Simulation summary

r2SCAN+rVV10 gives Rh2IrPt4Cu2 [I4/mmm, No. 139] an energy width of the hyperbolic regime of 0.00 eV, a CIELAB chroma of 3, a CIE 1976 lightness (L*) of 89, an a* of 0.00, a CIELAB yellow-blue coordinate b* of 3 and a lowest principal plasma energy of 4.81 eV.
HSE06 predicts that BiSbF6 [Pm, No. 6] has a calculated minimum direct band gap of 5.90 eV.
r2SCAN gives TiMoB4 [Pmmm, No. 47] a magnetic moment per atom of 0.00 μB/atom.
PBEsol gives Li3CaC2 [P4/mmm] a calculated VBM–CBM gap of 0.00 eV.
r2SCAN predicts that ZrGa3 [Pm-3m, No. 221] has a minimum over directions of the r2SCAN phonon-limited resistivity ρ at 300 K of 13.85 uOhm cm, a resistivity anisotropy ρ_max/ρ_min (r2SCAN) of 1, a phonon-limited resistivity at 77 K from the Ziman formula (r2SCAN) of 2.47 uOhm cm, a temperature coefficient of the phonon-limited resistivity at 300 K in r2SCAN of 0.35 % per K, a r2SCAN Drude scattering time τ at 300 K of 6.0 fs and an intraband plasma energy at the r2SCAN level of 7.70 eV.
r2SCAN+rVV10 predicts that AuCu3-type ThSn3 has a volume per atom of 26.3 A^3/atom. In the lab, ThSn3 (Pm-3m) shows a volume of 26.31 Å³/atom (diffraction).
r2SCAN+rVV10 predicts that Tl4BaCl6 [P4/mmm, No. 123] has a magnetic moment per atom of 0.00 μB/atom.
vdW-DF3-opt2 gives Pb2TeI2 [P-3m1, No. 164] a mass per unit volume of 6.76 g/cc and an energy above the convex hull of competing phases of 10 meV/atom.